First-principles data

[r²SCAN] PtCoO2 in R-3m: a-axis lattice constant = 2.824 angstrom, lattice constant c = 17.84 angstrom, D_calc = 11.56 g/cm³, average nearest-neighbor distance = 1.924 angstrom, shortest Pt–neighbor distance in the first coordination shell = 2.003 angstrom, maximum distance from Pt to its first-shell neighbors = 2.003 angstrom [expt.: a = 2.82, c = 17.8 Å (delafossite)]
[PET-OMat-S (machine-learned potential)] InGaAlSb3 in Imm2, No. 44 (remark: without LO-TO splitting): ω_max(Γ) = 306 cm⁻¹
[r²SCAN] yttrium fluoride (YF3) in Fm-3m, No. 225: D_calc = 5.751 g/cm³, average nearest-neighbor distance = 2.392 angstrom, a-axis lattice constant = 5.523 angstrom, average distance from the Y site to its 8 nearest neighbors = 2.392 angstrom [expt.: YF3 (orthorhombic YF3 type, Pnma): density 5.069 g/cm³ (X-ray density, X-ray diffraction)]
[LDA] Mg4InNbO8 in I-4, No. 82: orientationally averaged effective hole mass (harmonic average) = 3.587 m₀
[GGA-PBE] Pb6HgZnSe8 in P2/m, No. 10, biaxially strained by +1.2% in the (001) plane: average volume per atom = 30.0 Å³/atom
[GGA-PBEsol] VCr2N3 in P-6m2: D_calc = 6.784 g/cm³, average nearest-neighbor distance = 2.011 angstrom, a-axis lattice constant = 2.677 angstrom, lattice constant c = 7.770 angstrom, average distance from the Cr site to its 6 nearest neighbors = 2.007 angstrom
[GGA-PBE] Sc2In3AlN6 in Fmmm, No. 69, Fmmm chemical order, 50% hetero-pairs: heat of formation = -0.56 eV atom⁻¹
[GGA-PBEsol] LiVH4 in I41md, No. 109 (remark: not the ground state): average volume per atom = 7.9 Å³/atom
[GGA-PBEsol] Y3AlO6 in R3, No. 146, -3.6% strain applied along the [11-20] axis (remark: doubtful): orientationally averaged effective hole mass (harmonic average) = 2.155 m₀
[rev-vdW-DF2] Sn3As4 in P63/m, No. 176: N(E) within ~0.4 eV of E_F = 0.314 states/eV per atom
[PET-OMAD-S (machine-learned potential)] Au in Fm-3m: bulk modulus B_0 = 161 GPa [expt.: bulk modulus 167 GPa (fcc, ultrasonic)]
[optB88-vdW] inverse perovskite Ba3PbO in Pm-3m, No. 221: VRH shear modulus G = 27.02 GPa, Young's modulus E in the Hill approximation = 65.85 GPa, single-crystal elastic constant C11 = 73.82 GPa, single-crystal elastic constant C12 = 21.59 GPa, single-crystal elastic constant C44 = 27.64 GPa, Poisson's ratio (Voigt–Reuss–Hill average) = 0.219